orthorhombic O3 Sn1 Sr1 (Imma), shear strain of +0.75% between the [010] and [100] directions / r²SCAN / mean nearest-neighbour distance 2.144 Å / smallest first-neighbour distance of strontium 2.502 Å / d$_{max}$ from Sr to its first coordination shell 2.642 Å
rhombohedral In4 S1 Sb4 Zn1 (R3m) / HSE06 / enthalpy of formation -0.27 eV per atom
tetragonal K1 Li2 Na1 S2 (P4mm) / AM05 / atomic volume 20.0 Å^3/atom
tetragonal Ba4 Bi1 Br1 Te2 (I4/mmm) / r²SCAN / calculated energy band gap 0.83 eV
cubic Ba2 Cr1 O6 Sb1 (Fm$\bar{3}$m), +1.5% (111) biaxial strain / HSE06 / atomic volume 13.3 Å^3/atom
TaMoAs2 (Imm2) / PBEsol (remark: without LO-TO splitting) / maximum zone-center phonon frequency (no LO-TO splitting) 288 1/cm
tetragonal Cu2 Sn2 Zr1 (I4/mmm) / PBEsol (remark: without LO-TO splitting) / maximum zone-center phonon frequency (no LO-TO splitting) 224 1/cm
hexagonal Ge1 Ni2 (P6$_3$/mmc) / HSE12+SOC / near-Fermi-level density of states (DOS, window half-width ≈ 0.2 eV) 0.354 states/eV per atom
Cs2BrClF4 (P2/m) / PBEsol / bulk elastic modulus 12 GPa
cubic In1 Ni1 Ti1 Zn1 (F$\bar{4}$3m) / PBEsol / lowest optical phonon frequency at Γ (imaginary shown as negative) 126.5 1/cm
Ag2InAlO4 (P-3m1), on the lattice of Ag2InGaO4 / HSE06 / calculated energy band gap 2.02 eV
tetragonal As3 Cs2 Mg4 Na2 Sb1 (I4mm) / PBEsol / atomic volume 29.8 Å^3/atom
cubic Ca1 La2 Se4 (Fd$\bar{3}$m) / PBEsol / electron band mass 0.57 m_e
alpha-Co (P6$_3$/mmc), uniaxial strain ε = -1% along [1$\bar{1}$00] / mBEEF (remark: doubtful: this method may have relaxed the cell to another structure than the given one) / near-Fermi-level density of states (DOS, window half-width ≈ 0.2 eV) 0.922 states/eV per atom / mean magnitude of the group velocity on the Fermi surface 4.697 10⁵ m/s / spin polarization near the Fermi level -69.76 % / highest spin magnetic moment among all atomic sites 1.975 μ_B / energy difference ΔE with respect to the unstrained lattice -72.86 meV atom⁻¹ / stress along the uniaxial loading direction (positive for tension) 16.03 GPa [experimental value: unstrained Co (P63/mmc): ordered moment = 1.71 μB (powder, for Co)]
tetragonal Al2 Hf1 Mn3 (P4/mmm), shear strain of +3.6% between the [100] and [001] directions / LDA / near-Fermi-level density of states (DOS, window half-width ≈ 0.2 eV) 1.286 states/eV per atom / spin polarization near the Fermi level -49.30 % / highest spin magnetic moment among all atomic sites 2.126 μ_B
BaCu2S2 (I41/amd), -3% biaxial strain in the (001) plane, other dimensions held / HSE06 / calculated energy band gap 2.61 eV [experimental value: unstrained BaCu2S2 (phase not stated): band gap = 2.3 eV]
tetragonal ordered Ba$_2$Sb$_{0.5}$P$_{0.5}$ (P4/mmm) / MACE-MPA-0 (machine-learned potential) / enthalpy of formation -0.80 eV per atom
rhombohedral F6 Mo1 Pb1 (R$\bar{3}$) / MGGAC / magnetic moment 0.25 μB/atom
cubic Rh1 V1 (Pm$\bar{3}$m) / optPBE-vdW (remark: doubtful: the cell is unstable against strain in DFT) / elastic stiffness coefficient c$_{11}$ 146.3 GPa / elastic stiffness coefficient c$_{12}$ 228.7 GPa / elastic stiffness coefficient c$_{44}$ 84.89 GPa
monoclinic Br5 In1 K2 (C2) / PBEsol / enthalpy of formation -1.42 eV per atom
TaCu5 (P4/mmm) / EAM (force field) / Voigt–Reuss–Hill shear modulus 39.68 GPa / Hill-averaged Young's modulus 107.6 GPa / elastic stiffness coefficient c$_{11}$ 172.3 GPa / elastic stiffness coefficient c$_{12}$ 65.90 GPa / elastic stiffness coefficient c$_{13}$ 125.0 GPa / elastic stiffness coefficient c$_{33}$ 201.5 GPa
zinc-blende GaN, uniaxial strain ε = +1.5% along [111] / PET-OMat-S (machine-learned potential) / energy difference ΔE with respect to the unstrained lattice 2.603 meV atom⁻¹ / stress along the uniaxial loading direction (positive for tension) 4.878 GPa
trigonal Al2 Ga1 N4 Sc1 (P3m1), uniaxial strain ε = -0.5% along [0001] / r²SCAN / energy difference ΔE with respect to the unstrained lattice 0.238 meV atom⁻¹ / stress along the uniaxial loading direction (positive for tension) -1.302 GPa
orthorhombic Al2 Co3 Ge2 (Immm) / r²SCAN / atomic volume 12.7 Å^3/atom